tetragonal NbO4V in I4_1/a, (001) slab, 12.6 Å thick film by HISS => calculated band gap 3.35 eV
monoclinic ClCuI2 in P2_1/m by DFT (LDA) => calculated band gap 0.45 eV
tetragonal ordered Sr1.5Ca0.5Zn in P4/mmm by HSE12s => calculated band gap 0.00 eV
trigonal Ga2Hf6N in P-3m1 by r2SCAN+D3(BJ) => calculated band gap 0.00 eV
tetragonal GeLa2Pd2 in P4/mbm, (101) slab, 10.6 Å thick film by rev-vdW-DF2 => calculated band gap 0.00 eV
tetragonal ordered PbSe0.5Te0.5 in I4_1/amd, (100) slab, 9.4 Å thick film by hybrid DFT (HSE06) => calculated band gap 1.04 eV [expt.: bulk PbSe0.5Te0.5 (alloy, Fm-3m): band gap = 0.3 eV (300 K, optical gap)]
Sc3Se2S in Immm, (100) surface, 5.6 Å film by DFT (LDA) => calculated band gap 0.00 eV
Hf3Co2CuAu2 in Ama2 by hybrid DFT (HSE06) => calculated band gap 0.00 eV
triclinic Ni13V2 in P-1, (010) slab, 11.4 Å thick film by DFT (r2SCAN) => calculated band gap 0.00 eV
orthorhombic NbPt2 in Immm, (100) slab, 4.2 Å thick film by DFT (r2SCAN) => calculated band gap 0.00 eV
CaMnRhP2 in I-4m2 by hybrid DFT (HSE06) => calculated band gap 0.00 eV
monoclinic Mg2O4Zr in C2/m, (010) slab, 5.0 Å thick film by DFT (r2SCAN) => calculated band gap 1.02 eV